Simulation summary

## LiCaAlF6 in P-31c
LAK results
volume: 11.5 Å3/atom
experimental value: volume 11.63 Å³/atom (diffraction)

## Cs2In2(Te4O10)(TeO3)2 in P-1
revPBE results
volume: 20.8 Å3/atom
experimental value: volume 17.95 Å³/atom (298 K, diffraction)

## Na7Co2O6 in C2/c
LAK results
volume: 14.0 Å3/atom
experimental value: volume 14.47 Å³/atom (diffraction)

## alpha-cuprous azide
rev-vdW-DF2 results
volume: 13.2 Å3/atom

## tetragonal potassium hyperoxide in I4/mmm
revPBE results
volume: 19.5 Å3/atom
experimental value: volume 18.16 Å³/atom (diffraction)

## double perovskite Ca2AlTaO6
BLYP results
volume: 11.6 Å3/atom

## fcc yttrium(II) hydride
revTPSS results
volume: 11.7 Å3/atom
experimental value: volume 11.71 Å³/atom (diffraction)

## CeRhAs in Pnma
optB86b-vdW results
volume: 19.8 Å3/atom
experimental value: volume 19.92 Å³/atom (diffraction)

## ilmenite-type magnesium titanium trioxide
r2SCAN+D3 results
volume: 10.1 Å3/atom
experimental value: volume 10.25 Å³/atom (diffraction)

## Be4Si2O7(OH)2 in Cmc2_1
BEEF-vdW results
volume: 9.3 Å3/atom
experimental value: volume 8.94 Å³/atom (diffraction)

## xenotime yttrium(III) phosphate
vdW-DF-cx results
volume: 11.9 Å3/atom
experimental value: volume 11.94 Å³/atom (diffraction)

## hexagonal cadmium(II) selenide
revPBE results
volume: 30.7 Å3/atom
experimental value: volume 28.05 Å³/atom (diffraction)

## PbCl2-type thorium disulphide
HSE results
volume: 22.3 Å3/atom
experimental value: volume 22.25 Å³/atom (diffraction)

## Ce2O3 in P-3m1
HSE06+D3 results
volume: 15.2 Å3/atom
experimental value: Ce2O3 (P321): volume 15.80 Å³/atom (diffraction)

## alpha-strontium metasilicate
r2SCAN+D4 results
volume: 14.8 Å3/atom
experimental value: volume 14.92 Å³/atom (293 K, diffraction)

## L10 PtHg
r2SCAN+D3 results
volume: 17.3 Å3/atom
experimental value: volume 16.88 Å³/atom (diffraction)